At the PBEsol level, Ba2Ca2GaSn in P-1 shows a formation energy of -0.4 eV per atom. At the r²SCAN level, KRbRuS<sub>2</sub>Cl<sub>4</sub> in I-4m2 (remark: doubtful: two programs disagree under PBEsol) shows a lowest optical phonon at the zone centre (negative if imaginary) of -125.9 cm⁻¹. At the optB88-vdW level, PtSSe in P-3m1 (remark: doubtful: the gap is so narrow that the bands may be crossed or inverted) shows a calculated smallest direct gap of 0.597 eV. At the r²SCAN level, LaAuAl in P-62m shows a volume of 23 Å³ per atom. At the EAM (force field) level, MoPdNi<sub>4</sub> in F-43m shows a bulk modulus of 161 GPa. At the r2SCAN+SOC level, AlTlBi<sub>2</sub> in I-42d shows a volume of 37 Å³ per atom. At the PBEsol+DMFT level, LaCo2GeSi in I4mm shows a largest lasting moment of a d shell in the paramagnet of 0.230 μB, a largest instantaneous moment of a d shell of 1.416 μB and a mass enhancement of the quasiparticles of 1.338. According to HSE06+D3(BJ), Zr<sub>3</sub>STe<sub>3</sub>Se<sub>2</sub> in P1 has a formation energy of -1.3 eV per atom. At the r²SCAN level, Rb<sub>2</sub>Cu<sub>2</sub>TeSe in Amm2 shows a formation energy of -0.7 eV per atom. At the r²SCAN level, BaAg<sub>2</sub>S<sub>2</sub> in I4/mmm shows an elastic constant C33 of 95.22 GPa, an elastic constant C44 of 16.75 GPa, a Poisson's ratio (Hill average) of 0.324, a longitudinal speed of sound in a polycrystal of 3.850 km/s, a transverse speed of sound in a polycrystal of 1.966 km/s and an elastic Debye temperature of 231.5 K. According to rigid-ion Morse (force field), Li<sub>2</sub>BaTiO<sub>4</sub> in I-42m has a volume of 13 Å³ per atom. According to r²SCAN, Co<sub>5</sub>In in P-62m has a volume of 12 Å³ per atom. At the AM05 level, CuAl2-type In2Cu in I4/mcm shows a formation energy of 0.0 eV per atom. According to MACE-MPA-0 (machine-learned potential), Sc<sub>3</sub>GeSe<sub>2</sub> in Immm (-1.5% strain applied along the [100] axis) has a volume of 21 Å³ per atom. At the PBEsol level, CaNi<sub>3</sub>ZnAl in P2/m (-1.5% strain applied along the [100] axis) shows a density of states within about 0.2 eV of the Fermi level of 0.562 states/eV per atom, an energy relative to the unstrained cell of 1.484 meV/atom and a uniaxial stress, positive in tension of -2.195 GPa. At the PET-OMat-S (machine-learned potential) level, TiNiPd<sub>2</sub> in P4/mmm shows an elastic constant C44 of 109.1 GPa, a Poisson's ratio (Hill average) of 0.289, a longitudinal speed of sound in a polycrystal of 5.626 km/s, a transverse speed of sound in a polycrystal of 3.066 km/s and an elastic Debye temperature of 422.4 K. According to DD-r2SCANH, Mg<sub>6</sub>CdZnS<sub>8</sub> in P4/mmm has a calculated smallest direct gap of 2.399 eV. According to MACE-MPA-0 (machine-learned potential), Ag2ZnPbTe4 in I-42m (at 2 GPa) has a volume of 32 Å³ per atom. At the PBEsol level, Al3PAs2 in I-4m2 (-2% biaxial strain in the (001) plane) shows a volume of 22 Å³ per atom. At the PBEsol level, Zr2As in I4/mmm (at 4 GPa) shows a lowest optical phonon at the zone centre (negative if imaginary) of 100.3 cm⁻¹. According to PET-OMat-S (machine-learned potential), SrPt<sub>4</sub>In in F-43m has a shear modulus (Hill average) of 40.48 GPa, a Young's modulus (Hill average) of 109.7 GPa, an elastic constant C11 of 171.7 GPa, an elastic constant C12 of 102.7 GPa, an elastic constant C44 of 45.01 GPa and a Poisson's ratio (Hill average) of 0.355. According to LAK, Pd<sub>2</sub>PtSn in P4/mmm has a formation energy of -0.4 eV per atom. According to evGW0@r2SCAN, WSSe in P-3m1 (biaxially strained by -2.4% in the (0001) plane, cell otherwise fixed) has a calculated band gap of 1.4 eV. In experiments on WSSe (P3m1), the optical gap is 1.84 eV (film, 1 layer, photoluminescence band centre). At the vdW-DF3-opt2 level, Ga<sub>2</sub>Al<sub>2</sub>AsSb<sub>3</sub> in P3m1 (+2% (11-20) biaxial strain) shows a density of states within about 0.2 eV of the Fermi level of 0.032 states/eV per atom, an energy relative to the unstrained cell of 6.859 meV/atom and a mean in-plane stress, positive in tension of 2.101 GPa.